We ran HSE12 on Be3CdS4 (R3m, no. 160) (at a pressure of 0.5 GPa) and found that its calculated Eg is 3.20 eV. We ran MGGAC on InAgC4N4 (P-43m, no. 215) (at a pressure of 3 GPa) and found that its calculated Eg is 4.41 eV. When chromium nitride (CrN) (P63mc, no. 186) is calculated with BLYP, the calculated Eg is 0.00 eV. When IrCu2 (Cmcm, no. 63) is calculated with r2SCAN, the calculated Eg is 0.00 eV. We ran r2SCAN on LaTeO3F (P-1, no. 2) and found that its calculated Eg is 4.21 eV. When AlCuAuZr (F-43m, no. 216) is calculated with HISS, the calculated Eg is 0.00 eV. When Ga4PN3 (Cm, no. 8) is calculated with LDA, the calculated Eg is 0.00 eV. When FeV5 (Cmmm, no. 65) is calculated with SCAN, the calculated Eg is 0.00 eV. Experimentally, ZnCd2Se3 (alloy, P63mc) has a band gap of 1.99 eV (295 K, photoluminescence). We ran HSE06 on ZnCd2Se3 (P3m1, no. 156) and found that its calculated Eg is 1.62 eV. We ran r2SCAN on AlGa3N3As (P3m1, no. 156) ([1-100], [11-20] shear strain component = +3.6%) and found that its calculated Eg is 0.00 eV. We ran HSE06 on Pd5Co (P-62m, no. 189) ((10-10)-plane biaxial strain: +2.25%) and found that its calculated Eg is 0.00 eV. We ran B3PW91 on Zn3Hg2SSe4 (R3m, no. 160) ((11-20)-plane biaxial strain: +3.6%) and found that its calculated Eg is 0.78 eV.